{"formula": "Ac3AsSe3", "sg": "R3c", "case": "(11-20) face", "xc": "r2SCAN meta-GGA", "valence band maximum below the vacuum level [eV]": 4.62}
{"formula": "GeSi3", "sg": "Pmma", "case": "(001) face", "xc": "r²SCAN+rVV10", "valence band maximum below the vacuum level [eV]": 4.78}
{"formula": "In4SbAs3", "sg": "Pmn21", "case": "(010) face", "xc": "r2SCAN meta-GGA", "valence band maximum below the vacuum level [eV]": 4.92}
{"formula": "B5C2N5", "sg": "Pmma", "case": "(100) surface", "xc": "r2SCAN meta-GGA", "valence band maximum below the vacuum level [eV]": 4.63}
{"formula": "HfB2O5", "sg": "P21/c", "case": "(011) surface", "xc": "r2SCAN meta-GGA", "valence band maximum below the vacuum level [eV]": 7.33}
{"formula": "Ba3GaN3", "sg": "P21/c", "case": "(100) surface", "xc": "r²SCAN+rVV10", "valence band maximum below the vacuum level [eV]": 1.69}
{"formula": "Rb2SnP2", "sg": "Ibam", "case": "(010) surface", "xc": "r2SCAN meta-GGA", "valence band maximum below the vacuum level [eV]": 2.84}
{"formula": "Li2Te2O5", "sg": "P21/c", "case": "(100) face", "xc": "r2SCAN meta-GGA", "valence band maximum below the vacuum level [eV]": 5.94}
{"formula": "LaAsS", "sg": "Pnma", "case": "(100) face", "xc": "r2SCAN meta-GGA", "valence band maximum below the vacuum level [eV]": 5.25}
{"formula": "RuTeSe", "sg": "Pmn21", "case": "(110) face", "xc": "r2SCAN meta-GGA", "valence band maximum below the vacuum level [eV]": 4.81}
{"formula": "Y2O2(SO4)", "sg": "C2/c", "case": "(310) face", "xc": "r²SCAN+rVV10", "valence band maximum below the vacuum level [eV]": 6.95}
{"formula": "orthorhombic ZnSiN2", "sg": "Pna21", "case": "(100) surface", "xc": "r2SCAN meta-GGA", "valence band maximum below the vacuum level [eV]": 5.64}
{"formula": "LaYSe3", "sg": "Cmcm", "case": "(011) face", "xc": "r²SCAN+rVV10", "valence band maximum below the vacuum level [eV]": 5.96}
{"formula": "InO", "sg": "I4/mmm", "case": "(101) face", "xc": "r2SCAN meta-GGA", "valence band maximum below the vacuum level [eV]": 5.29}
{"formula": "ZnBeSi2N4", "sg": "Pc", "case": "(010) face", "xc": "r2SCAN meta-GGA", "valence band maximum below the vacuum level [eV]": 5.81}
{"formula": "BaAg2O2", "sg": "I41/amd", "case": "(100) face", "xc": "r²SCAN+rVV10", "valence band maximum below the vacuum level [eV]": 4.12}
{"formula": "CaPbTe2", "sg": "R-3m", "case": "(10-14) face", "xc": "r²SCAN+rVV10", "valence band maximum below the vacuum level [eV]": 4.65}
{"formula": "Ge2SeS", "sg": "P21/m", "case": "(001) surface", "xc": "r²SCAN+rVV10", "valence band maximum below the vacuum level [eV]": 4.97, "measured": "Ge2SeS (alloy, Pnma): ionisation energy = 5.6 eV (XPS)"}
{"formula": "SrMgCdP2", "sg": "P21/c", "case": "(102) surface", "xc": "r2SCAN meta-GGA", "valence band maximum below the vacuum level [eV]": 3.90}
{"formula": "TbCuS2", "sg": "P21/c", "case": "(102) face", "xc": "r²SCAN+rVV10", "remark": "4f levels left out", "valence band maximum below the vacuum level [eV]": 4.83}
{"formula": "Cs2HfTe3", "sg": "Cmcm", "case": "(100) face", "xc": "r²SCAN+rVV10", "valence band maximum below the vacuum level [eV]": 3.63}
{"formula": "InAlCl4", "sg": "Pnma", "case": "(210) face", "xc": "r2SCAN meta-GGA", "valence band maximum below the vacuum level [eV]": 7.17}
{"formula": "YTaO4", "sg": "I41/amd", "case": "(100) face", "xc": "r2SCAN meta-GGA", "valence band maximum below the vacuum level [eV]": 7.50}
{"formula": "Fe2O3", "sg": "Pnnm", "case": "(011) face", "xc": "r2SCAN meta-GGA", "valence band maximum below the vacuum level [eV]": 6.02, "measured": "Fe2O3 (hematite (alpha, corundum type), R-3c): ionisation energy = 6.6 eV (film, photoelectron spectroscopy)"}
{"formula": "Rb4BaCaH8", "sg": "Pmna", "case": "(100) face", "xc": "r2SCAN meta-GGA", "valence band maximum below the vacuum level [eV]": 4.18}
{"formula": "Ir2Te3Se3", "sg": "Pmn21", "case": "(100) face", "xc": "r²SCAN+rVV10", "valence band maximum below the vacuum level [eV]": 4.96}
{"formula": "La2Sn2O7", "sg": "Fd-3m", "case": "(110) face", "xc": "r2SCAN meta-GGA", "valence band maximum below the vacuum level [eV]": 5.73}
{"formula": "ZnTe", "sg": "F-43m", "case": "(110) surface", "xc": "r²SCAN+rVV10", "valence band maximum below the vacuum level [eV]": 5.39, "measured": "ionisation energy = 5.76 eV ((110) face)"}
{"formula": "Li3Ca2AlAs2Se2", "sg": "P2/m", "case": "(001) face", "xc": "r²SCAN+rVV10", "valence band maximum below the vacuum level [eV]": 3.51}
{"formula": "NiScAlO4", "sg": "P4122", "case": "(110) face", "xc": "r²SCAN+U", "valence band maximum below the vacuum level [eV]": 5.24}
{"formula": "La3YSi4O13", "sg": "P-1", "case": "(100) face", "xc": "r2SCAN meta-GGA", "valence band maximum below the vacuum level [eV]": 6.31}
{"formula": "Pb6Y2HfSn2Te13", "sg": "P-1", "case": "(1-10) face", "xc": "r²SCAN+rVV10", "valence band maximum below the vacuum level [eV]": 4.94}